Computed values

C12H22Cl2MgN10O6 [P-1, triclinic] by HSE06 → calculated Eg 3.95 eV
Pt2Ni [I4/mmm, tetragonal] by r²SCAN → calculated Eg 0.00 eV
V5TlSe8 [Cm, monoclinic] by HSE06 → calculated Eg 0.83 eV
C40H24S2 [P-1, triclinic] by HSE06 → calculated Eg 1.26 eV [observed: C40H24S2 (P-1): optical gap 1.81 eV (film, UV-vis absorption onset)]
Rh4IrCu [C2/m] by HSE06 → calculated Eg 0.00 eV
Mg2HgCdSe4 [I-42m] by r2SCAN+rVV10 → calculated Eg 1.50 eV
Ir5Hf4Y [P4/mmm, tetragonal] by r²SCAN → calculated Eg 0.00 eV
Y6TcO12 [R-3] by HSE06 → calculated Eg 1.64 eV
SnIn3Ag [Fmmm, orthorhombic] by r²SCAN → calculated Eg 0.00 eV
PIO4 [C2/c, monoclinic] by HSE06 → calculated Eg 4.03 eV
GdKCs2F6 [I4/m, tetragonal] by HSE06 → calculated Eg 8.33 eV
In2MnO5 [Pnma, orthorhombic] by HSE06 → calculated Eg 2.63 eV
C8H9IO2 [Cmc2_1, orthorhombic] by HSE06 → calculated Eg 4.51 eV
MoAl6Sr4O16 [I-4m2, tetragonal] by HSE06 → calculated Eg 5.09 eV
IrPdCs2O6 [P-3m1, trigonal] by HSE06 → calculated Eg 2.10 eV
C7H5N [C2/c, monoclinic] by HSE06 → calculated Eg 4.29 eV
CeTlP2S6 [P2_1/c, monoclinic] by HSE06 → calculated Eg 3.51 eV
AgCuSe [C2/m] by r²SCAN → calculated Eg 0.00 eV
MoZrCeO6 [P4_2nm, tetragonal] by HSE06 → calculated Eg 1.48 eV
Al2AuCr [P4/mmm, tetragonal] by r²SCAN → calculated Eg 0.00 eV
Sr4GaTaO8 [Cmmm] by GW (G0W0@r2SCAN) → calculated Eg 5.95 eV
TcCsP [P4/nmm, tetragonal] by HSE06 → calculated Eg 0.00 eV
AuMnSb2 [Pm, monoclinic] by HSE06 → calculated Eg 0.00 eV
glaserite-type Na2BaMgP2O8 [P-3m1, trigonal] by HSE06 → calculated Eg 6.88 eV